When Hg4SSe2Te (P3m1) is calculated with CAM-B3LYP, the theoretical minimum direct band gap is 1.276 eV.
We ran GW (G0W0@r2SCAN) on 4H-SnS2 (+1.8% shear strain between [0001] and [1-100]) and found that its theoretical minimum direct band gap is 2.779 eV. Experimentally, unstrained SnS2 (P-3m1) has a smallest direct gap of 2.88 eV (optical measurement).
When cubic ordered Sr0.75Ba0.25S (No. 221) is calculated with mBEEF, the theoretical minimum direct band gap is 3.167 eV.
We ran DFT (LDA) on rhombohedral AgCaSeCl (No. 166) (+1.5% biaxial strain in the (0001) plane) and found that its theoretical minimum direct band gap is 1.386 eV.
We ran hybrid DFT (HSE06) on orthorhombic CaNa2Cl4 (No. 65) and found that its theoretical minimum direct band gap is 6.750 eV.
When Hf2N2Se (P63/mmc) is calculated with mTASK, the theoretical minimum direct band gap is 2.798 eV.
We ran hybrid DFT (HSE06) on zinc-blende AlAs (F-43m) (+1.2% shear strain between [001] and [110]) and found that its theoretical minimum direct band gap is 2.832 eV. Measurements on unstrained AlAs (F-43m) find a smallest direct gap of 3.02 eV (at room temperature).
We ran DD-r2SCANH on tetragonal PtBa3O4 (No. 139) (+1% biaxial strain in the (001) plane, other dimensions held) and found that its theoretical minimum direct band gap is 3.726 eV.